Rb2TeI6 in Fm-3m by PBEsol => atomic volume 42.5 Å3/atom
Cd3Hg2Te5 in R3m, +2% biaxial strain in the (100) plane by Stillinger-Weber (force field) => atomic volume 34.7 Å3/atom
spinel FeCr2O4 by MACE-MPA-0 (machine-learned potential) => atomic volume 11.1 Å3/atom; vs experiment: volume = 10.50 Å³/atom (diffraction)
rhombohedral Al4NP2As in R3m by GFN1-xTB (tight binding) => bulk modulus B 71 GPa
β-InSe, (0001) in-plane biaxial strain of +0.5% by HSE06@PBE => computed band-gap energy 0.89 eV; vs experiment: unstrained InSe (P63/mmc): band gap = 1.34 eV (single crystal, 17 K, optical absorption edge)
GeSi8C3 in Cm, +2% uniaxial strain along [001] by PBE => unit-cell edge length a 9.692 Å, lattice parameter b 3.380 Å, unit-cell parameter c 12.24 Å, mass density 2.797 g/cm³, mean NN distance 1.962 Å, shortest center-to-vertex distance in the C coordination polyhedron 1.618 Å
hexagonal LaIr3Ge2 in P6/mmm, ε_[1-100] = +3%, uniaxial by PBE => min. optical phonon freq. at Γ (imag. as negative) 37.49 cm-1
rhombohedral Fe2CoMn in R3m by PBE (remark: doubtful) => unit-cell edge length a 2.485 Å, unit-cell parameter c 24.46 Å, mass density 8.591 g/cm³, mean NN distance 2.462 Å, shortest center-to-vertex distance in the Mn coordination polyhedron 2.439 Å, longest Mn–neighbour distance in the first coordination sphere 2.488 Å
2H-AlN, +3.38% [1-100]/[0001] shear strain by PBEsol => energy relative to the unstrained structure 4.157 meV atom⁻¹, stress in shear 3.767 GPa
Ga2TeSe in P-6m2 by PET-OMat-S+D3(BJ) (machine-learned potential) => enthalpy of formation -0.41 eV atom⁻¹
rhombohedral KCu3O2 in R-3m by MACE-MPA-0 (machine-learned potential) => bulk modulus B 37 GPa
hexagonal PtNiSi in P6_3/mmc by r2SCAN => N(EF) 0.494 states/eV per atom
monoclinic ordered Ge0.5Si0.5O2 in Pc, (001) in-plane biaxial strain of +3% by LDA => computed band-gap energy 4.44 eV
Cd4SnSiO8 in F-43m by PBE => computed Eg (direct) 0.429 eV
orthorhombic Li4TeSeO8 in Amm2, (001) in-plane biaxial strain of +3% by PBEsol => unit-cell edge length a 6.462 Å, lattice parameter b 6.014 Å, unit-cell parameter c 8.532 Å, mass density 3.629 g/cm³, mean NN distance 1.814 Å, shortest center-to-vertex distance in the Se coordination polyhedron 1.668 Å
trigonal ZnAl2 in P-3m1 by PET-OMAD-S (machine-learned potential) => atomic volume 15.6 Å3/atom
monoclinic CdMnTe2 in Cm by PBEsol => unit-cell edge length a 7.668 Å, lattice parameter b 4.505 Å, unit-cell parameter c 7.712 Å, mass density 5.581 g/cm³, mean NN distance 2.697 Å, lattice angle β of the conventional cell 109.3 °
orthorhombic V2GeO4F2 in Pnma, (100) in-plane biaxial strain of -1% by r2SCAN => largest atomic spin magnetic moment 1.522 μB, energy relative to the unstrained structure 1.234 meV atom⁻¹
rhombohedral Hf3N2 in R3m by PBE => atomic volume 14.0 Å3/atom
trigonal ordered Cd0.5Hg0.5Te in P3m1 by LDA (remark: without LO-TO splitting) => highest-frequency Γ mode without LO–TO splitting 151 cm-1
tetragonal Lu2PdGa8 in P4/mmm by BLYP => atomic volume 20.1 Å3/atom
MoCo2 in Fd-3m by PBEsol => min. optical phonon freq. at Γ (imag. as negative) 38.71 cm-1
Ta2NbC3 in P-3m1 by PBE => enthalpy of formation -0.65 eV atom⁻¹
w-BN in P6_3mc by PBEsol => unit-cell edge length a 2.542 Å, unit-cell parameter c 4.205 Å, mass density 3.501 g/cm³, mean NN distance 1.560 Å, shortest center-to-vertex distance in the N coordination polyhedron 1.560 Å, longest N–neighbour distance in the first coordination sphere 1.575 Å; vs experiment: a = 2.55 Å (wurtzite, 300 K), density = 3.48 g/cm³ (wurtzite, 300 K)